Computed values

- SnSi4C5 (P3m1), -3.6% biaxial strain in the (0001) plane, other dimensions held: GW (G0W0@PBE) calculated smallest direct gap 2.832 eV
- HfSSe (C2/m), +1.5% shear strain between [010] and [001]: HSE06@PBE calculated smallest direct gap 1.228 eV
- wurtzite zinc(II) selenide (P63mc), -1% biaxial strain parallel to (0001): HSE06@PBE calculated smallest direct gap 2.193 eV [experiment: unstrained ZnSe (wurtzite, P63mc): band gap 2.83 eV]
- layered hexagonal aluminum nitride, ε_[0001] = -2.4%, uniaxial: B3LYP calculated smallest direct gap 5.372 eV [experiment: AlN (F-43m): smallest direct gap 5.93 eV (film, spectroscopic ellipsometry)]
- ZrTe2I2, sheet: r2SCAN meta-GGA calculated smallest direct gap 1.321 eV
- NaMgAs (P4/nmm), +2.4% biaxial strain parallel to (001): GW (G0W0@PBE) calculated smallest direct gap 1.501 eV
- InAlN2 (P3m1): PBE0@PBE calculated smallest direct gap 2.265 eV [experiment: Al0.5In0.5N (alloy, wurtzite, P63mc): optical gap 2.56 eV (film, sputtered on sapphire, degenerate n-type 10^20-10^21 cm-3, Burstein-Moss shifted)]
- HfZrO4 (HZO) (Pc): HSE06@PBE calculated smallest direct gap 6.236 eV
- ScTlS2 (P63/mmc), -1% biaxial strain in the (10-10) plane: DFT (PBEsol) calculated smallest direct gap 1.392 eV
- WMoSe4 (P-6m2), (0001) plane strained biaxially by +4.5%, remaining dimensions unchanged: HSE06 hybrid DFT calculated smallest direct gap 1.421 eV [experiment: unstrained WMoSe4 (alloy, P63/mmc): smallest direct gap 1.6 eV (80 K, reflectance)]
- Ba3ZrTi2O9 (Pmm2): B3LYP calculated smallest direct gap 4.317 eV
- K4CdP2 (R-3m): GLLB-SC calculated smallest direct gap 3.150 eV
- La2O2Se (lanthanum oxyselenide) (P-3m1), ε_[0001] = +1%, uniaxial: HSE06@PBE calculated smallest direct gap 3.897 eV
- In2GaAlO6 (P-6m2), -1% biaxial strain parallel to (0001): HSE06 hybrid DFT calculated smallest direct gap 3.624 eV
- HfZrNi2Sn2 (R3m): GW (G0W0@PBE) calculated smallest direct gap 1.156 eV
- Ga2PBr (R3m): PBEsol+D3 calculated smallest direct gap 1.318 eV
- HgAsNI2 (Amm2), at 1.5 GPa: HSE06@PBE calculated smallest direct gap 2.058 eV
- NaLaTi2O6 (sodium lanthanum titanate) (P4/mmm): revPBE calculated smallest direct gap 2.245 eV
- HfGe3O8 (P-42m): HSE06 hybrid DFT calculated smallest direct gap 3.564 eV
- SiGeO4 (P21), +1.5% biaxial strain in the (001) plane: PW91 calculated smallest direct gap 4.206 eV
- NaMnAs (P4/nmm): r²SCANh calculated smallest direct gap 1.922 eV, highest spin moment of any atom 4.120 Bohr magnetons [experiment: ordered moment 4 μB (tetragonal Cu2Sb-type, powder, for Mn, neutron diffraction)]
- PbCd2S3 (Imm2): HSE06 hybrid DFT calculated smallest direct gap 2.612 eV
- cubic strontium fluoride (Fm-3m), -0.5% biaxial strain parallel to (110): GW (G0W0@PBE) calculated smallest direct gap 10.34 eV
- LiInBr2I2 (P2/m), +2% biaxial strain parallel to (100): HSE06@PBE calculated smallest direct gap 2.616 eV
- vacancy-ordered double perovskite potassium hexabromoplatinate (Fm-3m), +3% biaxial strain parallel to (001): GW (G0W0@PBE) calculated smallest direct gap 2.553 eV
- β-quartz silicon dioxide, (10-10) plane strained biaxially by +2%, remaining dimensions unchanged: PBE+D3(BJ) calculated smallest direct gap 5.649 eV [experiment: unstrained SiO2 (P42/mnm): optical gap 8.75 eV (single crystal, 290 K, optical absorption threshold)]
- Ga2AlAs3 (P3m1), on the lattice of In2AlAs3: HSE03 calculated smallest direct gap 0.450 eV
- Cu2ZnSnS4 (I-4), +1.12% shear strain between [100] and [001]: DFT-LDA calculated smallest direct gap 0.193 eV
- Ga5YN6 (P3m1): r2SCAN meta-GGA calculated smallest direct gap 1.893 eV
- AgO4I (I-42m): r²SCAN+rVV10 calculated smallest direct gap 1.000 eV
- Na4Br3Cl (Pm-3m): revPBE calculated smallest direct gap 4.527 eV
- In4GeO8 (C2/m): DFT (PBEsol) calculated smallest direct gap 1.304 eV